1. TaC (I4/mmm): PET-OMat-S (machine-learned potential) cell volume per atom 11.2 Å³/atom [observed: TaC (Fm-3m): volume = 11.04 Å³/atom (diffraction)]
2. tetragonal BaO2: r2SCAN+rVV10 cell volume per atom 16.7 Å³/atom [observed: volume = 16.33 Å³/atom (diffraction)]
3. Sb2Te3 (R-3m, rhombohedral): PBE+D3(BJ) cell volume per atom 31.4 Å³/atom [observed: volume = 31.24 Å³/atom (diffraction)]
4. ilmenite-type ZnGeO3 (R-3): SevenNet-0 (machine-learned potential) cell volume per atom 10.4 Å³/atom
5. Ba2SnPbHf4O12 (Pmm2, orthorhombic): PBE cell volume per atom 14.7 Å³/atom
6. ordered Sb2Se0.5Te2.5 (P2/m, monoclinic): PBE+D3(BJ) cell volume per atom 30.6 Å³/atom
7. Ag2ZnSiO4 (Pc): r2SCAN cell volume per atom 13.0 Å³/atom [observed: volume = 12.98 Å³/atom (diffraction)]
8. Pt2AuGa3 (C2, monoclinic): PBEsol cell volume per atom 17.3 Å³/atom
9. HfSnS4 (Imma, orthorhombic): PBE cell volume per atom 24.1 Å³/atom
10. zinc-blende CdSe: BLYP+D3(BJ) cell volume per atom 28.8 Å³/atom [observed: CdSe (P63mc): volume = 28.05 Å³/atom (diffraction)]
11. Ba2HfPbO6 (P4/mmm, tetragonal): PBEsol cell volume per atom 15.0 Å³/atom
12. body-centered cubic Ag3PO4: PBEsol cell volume per atom 13.3 Å³/atom [observed: volume = 13.68 Å³/atom (diffraction)]